Computed values

According to DFT (LDA), PtCuSn2 (P-3m1) (+1% biaxial strain in the (0001) plane) has a lattice constant a of 4.108 Å, a lattice constant c of 5.152 Å, a density of 10.94 g/cm³, a mean distance to the nearest neighbour of 2.634 Å, a shortest distance from Sn to its first shell of neighbours of 2.691 Å and a longest distance from Sn to its first shell of neighbours of 2.706 Å.
At the DFT-r2SCAN level, ordered InP0.2As0.8 (R3m) shows a lattice constant a of 4.291 Å, a lattice constant c of 52.55 Å, a density of 5.378 g/cm³ and a mean distance to the nearest neighbour of 2.617 Å.
According to DFT-r2SCAN, ordered Sn0.5Ge0.4Si0.1 (Cm) (uniaxial strain ∥ [010]: +1%) has a lattice constant a of 14.26 Å, a lattice constant b of 4.349 Å, a lattice constant c of 10.52 Å, a density of 5.329 g/cm³, a mean distance to the nearest neighbour of 2.550 Å and a shortest distance from Sn to its first shell of neighbours of 2.621 Å.
When Mn2AlB2 (orthorhombic Fe2AlB2-type MAB phase, Cmmm) is measured, a = 2.919, b = 11.06, c = 2.901 Å (ceramic, XRD Rietveld refinement, on the paper's own axes). According to DFT-PBE, Mn2AlB2 MAB phase (Cmmm) (uniaxial strain ∥ [100]: +2.4%) has a lattice constant a of 2.963 Å, a lattice constant b of 10.96 Å, a lattice constant c of 2.821 Å, a density of 5.748 g/cm³, a mean distance to the nearest neighbour of 2.018 Å and a shortest distance from B to its first shell of neighbours of 1.759 Å.
At the DFT-PBE level, YSc4N5 (Immm) ((001) in-plane biaxial strain of +1.5%) shows a lattice constant a of 3.292 Å, a lattice constant b of 4.680 Å, a lattice constant c of 16.15 Å, a density of 4.522 g/cm³, a mean distance to the nearest neighbour of 2.273 Å and a shortest distance from N to its first shell of neighbours of 2.249 Å.
As measured, unstrained HfO2 (phase not stated) has a density of 10.2 g/cm³. According to DFT-PBEsol, HfO2 (Pca21) (+2.4% biaxial strain in the (010) plane) has a lattice constant a of 5.330 Å, a lattice constant b of 4.917 Å, a lattice constant c of 5.142 Å, a density of 10.38 g/cm³, a mean distance to the nearest neighbour of 2.054 Å and a shortest distance from O to its first shell of neighbours of 2.023 Å.
According to DFT-PBEsol, ordered MnS0.5Se0.5 (C2/m) has a lattice constant a of 6.295 Å, a lattice constant b of 3.658 Å, a lattice constant c of 6.343 Å, a density of 5.338 g/cm³, a mean distance to the nearest neighbour of 2.539 Å and a β of the conventional cell of 109.8 °.
In the lab, MoSSe (P3m1) shows a = 3.25 Å (film, 1 layer, 13 K, STM height profile). According to PBE+D3(BJ), MoSSe (P3m1) ((0001) in-plane biaxial strain of +1.5%) has a lattice constant a of 3.258 Å, a lattice constant c of 24.65 Å, a density of 6.069 g/cm³, a mean distance to the nearest neighbour of 2.464 Å, a shortest distance from Se to its first shell of neighbours of 2.522 Å and a longest distance from Se to its first shell of neighbours of 2.530 Å.
At the PBE+D3(BJ) level, ordered W0.5Mo0.5SSe (Cm) (uniaxial strain ∥ [001]: +2.4%) shows a lattice constant a of 12.50 Å, a lattice constant b of 3.202 Å, a lattice constant c of 11.40 Å, a density of 7.401 g/cm³, a mean distance to the nearest neighbour of 2.449 Å and a shortest distance from W to its first shell of neighbours of 2.407 Å.
According to PBE+U, SrAgCrF6 (P-31c) has a lattice constant a of 5.817 Å and a lattice constant c of 9.968 Å.
According to DFT-r2SCAN, Sn2ZrTiO6 (Pmm2) has a lattice constant a of 3.958 Å, a lattice constant b of 7.847 Å, a lattice constant c of 4.441 Å, a density of 5.688 g/cm³, a mean distance to the nearest neighbour of 1.997 Å and a shortest distance from Sn to another atom of 2.338 Å.
According to DFT-PBE, Ta2TiC3 (Immm) ((010) in-plane biaxial strain of -1%) has a lattice constant a of 3.104 Å, a lattice constant b of 4.451 Å, a lattice constant c of 9.312 Å, a density of 11.51 g/cm³, a mean distance to the nearest neighbour of 2.181 Å and a shortest distance from Ti to its first shell of neighbours of 2.176 Å.
Measurements on ZrSe2 (P-3m1) find a = 3.77, c = 6.138 Å (octahedral, metal-rich sample) and a density of 5.48 g/cm³ (hexagonal). At the PBE+D3(BJ) level, ZrSe2 (P-3m1) shows a lattice constant a of 3.733 Å, a lattice constant c of 6.018 Å, a density of 5.696 g/cm³, a mean distance to the nearest neighbour of 2.682 Å, a shortest distance from Se to its first shell of neighbours of 2.682 Å and a longest distance from Se to its first shell of neighbours of 2.682 Å.
According to DFT-PBE, VCoNiSi6 (I4mm) ((001) in-plane biaxial strain of +3%) has a lattice constant a of 3.732 Å, a lattice constant c of 18.27 Å, a density of 4.398 g/cm³, a mean distance to the nearest neighbour of 2.351 Å, a shortest distance from Ni to its first shell of neighbours of 2.341 Å and a longest distance from Ni to its first shell of neighbours of 2.357 Å.
At the DFT-PBE level, Mo3Fe3Ge2 (Pmmm) (uniaxial strain ∥ [100]: -4.5%) shows a lattice constant a of 3.189 Å, a lattice constant b of 4.146 Å, a lattice constant c of 8.319 Å, a density of 9.066 g/cm³, a mean distance to the nearest neighbour of 2.589 Å and a shortest distance from Mo to its first shell of neighbours of 2.577 Å.
According to PBE+U, AgVAs2O7 (P-1) has a lattice constant a of 6.781 Å, a lattice constant b of 6.792 Å and a lattice constant c of 7.105 Å.